Experimentally, GaN (P63mc) has a band gap of 3.39 eV (bulk). At the HSE06 hybrid DFT level, GaN (P42/mnm) shows a calculated lowest direct band-gap energy E_dir of 3.231 eV. Experimentally, unstrained CdP2 (P43212) has a band gap of 2.06 eV (single crystal, 300 K). According to HSE06 hybrid DFT, alpha-CdP2 (uniaxial strain ∥ [010]: -1.5%, transverse dimensions constant) has a calculated lowest direct band-gap energy E_dir of 2.494 eV. In experiments on unstrained CuAlS2 (I-42d), the band gap is 3.5 eV (optical absorption and thermoreflectance). According to r2SCANh, CuAlS2 (P63/mmc) (uniaxial strain ε = +1.2% along [11-20]) has a calculated lowest direct band-gap energy E_dir of 2.639 eV. At the B1WC level, TiSn2S3Se3 (P3m1) shows a calculated lowest direct band-gap energy E_dir of 1.103 eV. At the HSE06 hybrid DFT level, BeZn2S2Te (P3m1) shows a calculated lowest direct band-gap energy E_dir of 1.462 eV. At the HSE06 hybrid DFT level, Zr2N2Se (P63/mmc) shows a calculated lowest direct band-gap energy E_dir of 2.480 eV. According to evGW0@r2SCAN, ScKTe2 (R3m) has a calculated lowest direct band-gap energy E_dir of 2.613 eV. At the DFT-LDA level, Pb3CdSe4 (C2/m) (-0.75% isotropic strain within the (010) plane) shows a calculated lowest direct band-gap energy E_dir of 0.745 eV. At the HSE06 hybrid DFT level, ordered Cd0.6Mg0.4S (R3m) shows a calculated lowest direct band-gap energy E_dir of 2.599 eV. According to HSE06 hybrid DFT, PbBi2O4 (R-3m) has a calculated lowest direct band-gap energy E_dir of 2.912 eV. In the lab, Sr2PbO4 (orthorhombic Pbam) shows a band gap of 1.75 eV (powder, 300 K, UV-Vis diffuse reflectance). At the HSE06 hybrid DFT level, Sr2PbO4 (P21/m) shows a calculated lowest direct band-gap energy E_dir of 3.078 eV. At the r2SCAN meta-GGA level, MgPb3Sn2Te6 (C2/m) shows a calculated lowest direct band-gap energy E_dir of 0.820 eV. According to DD-r2SCANH, CaZrO3 (R-3c) has a calculated lowest direct band-gap energy E_dir of 6.395 eV. At the r2SCAN meta-GGA level, Sc2O2Se (P-3m1) (-1% uniaxial strain along [0001]) shows a calculated lowest direct band-gap energy E_dir of 2.509 eV. According to HSE06 hybrid DFT, HgMg3SeTe3 (P3m1) has a calculated lowest direct band-gap energy E_dir of 1.404 eV and a hole eff. mass (directional harmonic avg.) of 0.283 m_e. At the DFT (PBEsol) level, In4SiGe3P4 (Cm) shows a calculated lowest direct band-gap energy E_dir of 0.236 eV. At the HSE06 hybrid DFT level, InGa2As3 (C2221) shows a calculated lowest direct band-gap energy E_dir of 0.906 eV. According to DFT (PBEsol), Hf2CN4 (P-3m1) has a calculated lowest direct band-gap energy E_dir of 2.699 eV. According to HSE12s, HfTiGe2O8 (I-4) (on the lattice of HfZrGe2O8) has a calculated lowest direct band-gap energy E_dir of 4.524 eV. At the HSE12 level, RbCuSe (P63/mmc) shows a calculated lowest direct band-gap energy E_dir of 1.655 eV. At the HSE06 hybrid DFT level, LaScIn2O6 (R-3) (uniaxial strain ε = -0.8% along [11-20]) shows a calculated lowest direct band-gap energy E_dir of 4.549 eV. According to HSE06 hybrid DFT, LaTe2 (C2/m) (uniaxial strain ∥ [100]: +1.5%, transverse dimensions constant) has a calculated lowest direct band-gap energy E_dir of 1.507 eV. At the PBEsol+D3 level, LaFBr2 (P63/mmc) (same cell size and shape as LaFI2) shows a calculated lowest direct band-gap energy E_dir of 3.775 eV. According to HSE06 hybrid DFT, SrSiF6 (Fm-3m) has a calculated lowest direct band-gap energy E_dir of 9.355 eV.